First-principles data

According to DFT-PBE, L12 Fe₃Pt in Pm-3m, #221 has a lattice constant a of 3.738 Å. As measured, it has a = 3.72 Å. At the HSE06 with spin-orbit coupling level, tetragonal scheelite BiVO4 in I41/a (on the r2SCAN structure) shows a calculated band gap of 3.1 eV. At the LAK level, orthorhombic Ge3 Na1 P3 in Pmc2₁, #26 shows a lattice constant a of 3.675 Å, a lattice constant b of 8.437 Å and a lattice constant c of 10.577 Å. Experimentally, it has a = 3.628, b = 8.407, c = 10.332 Å (93 K, diffraction, on the paper's own axes). According to AM05, L21-Ni₂TiAl has a spin moment of Ni of 0.00 μB. According to optB88-vdW, hcp Hf in P63/mmc has a longitudinal speed of sound of 3.70 km/s, a transverse speed of sound of 2.00 km/s and a Debye temperature of 236 K. Measurements on Hf (P63/mmc) find a longitudinal speed of sound of 3840 m/s (polycrystal), a transverse speed of sound of 2000 m/s (hcp) and a Debye temperature of 252 K (low-temperature value). According to G0W0@HSE06, monoclinic Ge1 P4 Rb4 S12 in C2/c, #15 (using the r2SCAN-rVV10 relaxed structure) has a calculated band gap of 4.2 eV. Experimentally, Ge1 P4 Rb4 S12 (monoclinic) has a band gap of 3.0 eV. According to r²SCAN+D3, m-Li₂ZrO₃ has a formation energy of -3.0 eV/atom. When it is measured, the formation enthalpy is -1760.2 kJ/mol (298.15 K). At the r²SCAN0 level, corundum-type Mg₄Ta₂O₉ in P-3c1, #165 shows a calculated band gap of 7.2 eV. At the DFT (LDA) level, cubic N2 O6 Sr1 in Pa-3, #205 shows a bulk modulus of 46 GPa. Measurements on it find a bulk modulus of 33.7 GPa (at 293 K). According to r²SCAN+D4, orthorhombic LiBH₄ has a formation energy of -0.4 eV/atom. In the lab, it shows a formation enthalpy of -184.7 kJ/mol (298 K). According to optB86b-vdW, bertrandite Be₄Si₂O₇(OH)₂ has a volume of 9 Å³/atom. In the lab, it shows a volume of 8.94 Å³/atom (diffraction). According to HSEsol, A15 V₃Ge in Pm-3n, #223 has a spin moment of V of 1.29 μB.